First-principles data

| compound | symmetry | functional | calculated band gap [eV] | observed |
|---|---|---|---|---|
| KInTe2 | I4/mcm | HSE | 1.81 | - |
| Ca3SiBr2 | Immm | HSE | 0.72 | - |
| In4SnSe8 | R3m | HSE | 0.46 | - |
| hexagonal zinc telluride | P63mc | HSE06+D3 | 2.46 | ZnTe (P63mc): band gap = 2.3 eV (nanostructure, micro-photoluminescence of single nanowires at room temperature) |
| NaV4O8 | Cm | r²SCAN+U | 0.45 | - |
| Al5O6(BO3) | Cmc21 | HSE | 6.81 | - |
| alpha-MgCl2 | R-3m | HSE | 7.01 | band gap = 9.2 eV |
| ZrSnO4 | Cmmm | HSE | 3.89 | - |